At the PBEsol level, YScTi (I4mm) shows a Debye characteristic temperature from elastic data of 298.5 K.
According to PET-OMat-S (machine-learned potential), Mg2Pb5S4Se3 (R3m) has a stiffness matrix element C44 of 35.32 GPa, a Poisson's ratio (Hill) of 0.289, a longitudinal wave speed cL in a polycrystal of 3.548 km s⁻¹, a transverse sound velocity vt of the polycrystalline aggregate of 1.933 km s⁻¹ and a Debye characteristic temperature from elastic data of 217.8 K.
According to r2SCAN+rVV10, h-BN (P63/mmc) (+1.5% shear strain between [11-20] and [1-100]) (remark: without LO-TO splitting) has a highest phonon wavenumber at q = 0 (without LO–TO splitting) of 1381 cm^-1. As measured, unstrained BN (hexagonal, AA' stacking, P63/mmc) has a highest zone-centre phonon of 1366 cm⁻¹ (Raman spectroscopy).
At the r2SCAN+SOC level, ScZr2N3 (C2/m) shows a DOS near EF (about ±0.4 eV) of 0.271 states/eV per atom.
At the PBEsol level, CaNi2Si (R-3m) shows a bulk modulus of 89 GPa.
According to vdW-DF-C09, RbOsF6 (R-3m) has a net magnetization of 0.38 Bohr magnetons per atom.
According to r2SCAN0, HfSnO4 (Pmmm) has a calculated minimum direct band gap of 5.003 eV.
According to r2SCAN, V6Mo (R-3) ((0001) in-plane biaxial strain of -1.5%) has a DOS near EF (about ±0.2 eV) of 1.399 states/eV per atom, a strain energy per atom of 3.450 meV atom⁻¹ and a mean in-plane stress σ∥ (positive = tensile) of -2.208 GPa.
At the PET-OMat-S+D3(BJ) (machine-learned potential) level, Hf3SeS5 (R3) (remark: without LO-TO splitting) shows a highest phonon wavenumber at q = 0 (without LO–TO splitting) of 323 cm^-1.
At the PBEsol level, Cs2RbKH4 (Cmmm) shows a formation energy of -0.18 eV atom⁻¹.
At the PBEsol+SOC level, rhombohedral BiFeO3 (R3c) (-2% biaxial strain in the (10-10) plane) shows a largest on-site spin moment of 3.613 μ_B and a maximum absolute local orbital moment of 0.025 μ_B. As measured, BiFeO3 (R3c) has an ordered moment of 3.9 μB (for Fe, give or take 0.2, including the spin that spreads onto neighbouring oxygen, at 5 K, by inelastic neutron scattering, on a single crystal).
At the PBEsol level, Sc3CuAl3Si2 (P-62m) shows a DOS near EF (about ±0.2 eV) of 0.523 states/eV per atom, a G_Hill of 73.36 GPa, an aggregate Young's modulus Y (VRH) of 179.1 GPa, a stiffness matrix element C11 of 188.8 GPa, a stiffness matrix element C12 of 66.07 GPa and a stiffness matrix element C13 of 65.24 GPa.